Simulation summary

AgHgZnInSeS3 (Pc, No. 7) by r²SCAN -> formation energy -0.6 eV per atom
HfSnS3 (R-3, No. 148) by HSE06 -> calculated least direct gap 1.93 eV
K2MgTe4 (I-42d, No. 122) by r2SCAN+rVV10 -> shear modulus 6 GPa, Young's modulus 16 GPa
CaTaN2 (R-3m, No. 166), (10-14) surface plane by r²SCAN -> work function 1.9 eV
Ag2GeTe3 (Cmc21) by r2SCAN+rVV10 -> magnetic moment 0.0 μB per atom
Cu3TaTe4 (Fmm2) by strained cells' levels (r2SCAN, without spin-orbit coupling) -> electrons' deformation potential 0.7 eV
germanium selenide (GeSe) (Cmcm, No. 63) by r2SCAN+rVV10 -> volume 26 Å³ per atom; vs lab value: GeSe (Pnma): volume = 22.91 Å³/atom (diffraction)
DyMnB4 (Pbam) by r²SCAN -> density 7.46 g/cm³, energy above competing phases -65 meV/atom, states at Fermi level 0.25 per eV per atom
NaAlSi5 (Cmc2_1, No. 36) by r2SCAN+rVV10 -> shear modulus 45 GPa, Young's modulus 112 GPa
BaPbTi2O6 (P4mm) by r2SCANh -> volume 13 Å³ per atom
cristobalite-type boron arsenate (I-4, No. 82), temperature: 300 by Boltzmann equation in the hybrid HSE06 -> mean lattice thermal conductivity at 300 K by the Boltzmann equation in HSE06 42.20 W/(m K), lattice thermal conductivity in its worst direction at 300 K by the Boltzmann equation in HSE06 35.32 W/(m K), ratio of the best direction's lattice thermal conductivity to the worst's at 300 K by the Boltzmann equation in HSE06 1.29, mean width of the phonons, as a share of their frequency, at 300 K by the Boltzmann equation in HSE06 0.75 %, share of the lattice thermal conductivity that is tunnelling between modes at 300 K by the Boltzmann equation in HSE06 0.25 %
MoNO2F5 (P1, No. 1) by the Bethe-Salpeter equation for an X-ray absorption spectrum (on r2SCAN's bands) -> cross-section at the first peak of the N K edge by the Bethe-Salpeter equation 9.31 Mb
Pb4Hf3TiO12 (Pc) by HSE06 -> calculated band gap 3.9 eV
LaFe6Pt2InSb24 (R-3, No. 148) by r²SCAN -> electronic permittivity by r2SCAN 30.29
Cs2CdZnAu2Te4 (C222) by r2SCANh -> electronic permittivity 5.46, lowest optical vibration at Γ 18 cm⁻¹, highest vibration at Γ, with the longitudinal shift 196 cm⁻¹
LaScPd2BiSb (P-4m2, No. 115) by r²SCAN -> magnetic moment 0.0 μB per atom
LuMoO4 (C2/c, No. 15) by r2SCAN+U -> largest atomic moment 0.49 μB, magnetisation 0.00 T, lead of parallel spins over the best other order -3 meV per magnetic atom
MgMnO3 ilmenite, temperature: 300 by Boltzmann equation in r2SCAN+U (remark: without scattering by spins) -> mean lattice thermal conductivity in r2SCAN+U at 300 K 22.4 W/(m K), lattice thermal conductivity in its worst direction at 300 K by the Boltzmann equation in r2SCAN+U 18.26 W/(m K), ratio of the best direction's lattice thermal conductivity to the worst's at 300 K by the Boltzmann equation in r2SCAN+U 1.34
Zr2Rh2GeTe (P-4m2, No. 115) by PBEsol -> density 8.37 g/cm³, energy above competing phases 31 meV/atom
strontium metaborate (SrB2O4) (Aea2, No. 41) by r²SCAN -> volume 12 Å³ per atom; vs lab value: SrB2O4 (Pbcn): volume = 12.26 Å³/atom (293 K, diffraction)
CuNbW2Te6 (Cmc2_1, No. 36) by r²SCAN -> density 8.58 g/cm³, energy above competing phases 82 meV/atom, cohesive energy 4.17 eV/atom
zirconium nitride (ZrN) (P6_3/mmc, No. 194) by PBEsol -> bulk modulus 267 GPa; vs lab value: ZrN (cubic rocksalt, Fm-3m): bulk modulus = 249 GPa
Al7Sn2GeSiSb7 (P3m1, No. 156) by r2SCAN+rVV10 -> lattice thermal conductivity along a at 300 K by the Boltzmann equation in r2SCAN 40.37 W/(m K), lattice thermal conductivity along b at 300 K by the Boltzmann equation in r2SCAN 40.37 W/(m K), lattice thermal conductivity along c at 300 K by the Boltzmann equation in r2SCAN 30.64 W/(m K), free path beyond which half of the heat is carried at 300 K by the Boltzmann equation in r2SCAN 546.6 nm, mean lattice thermal conductivity with one isotope of each element at 300 K by the Boltzmann equation in r2SCAN 39.07 W/(m K), share of the heat-carrying phonons' scattering that is by four-phonon collisions at 300 K by the Boltzmann equation in r2SCAN 16.0 %
Ga3PTe3 (Pc, No. 7) by r²SCAN -> bulk modulus 45 GPa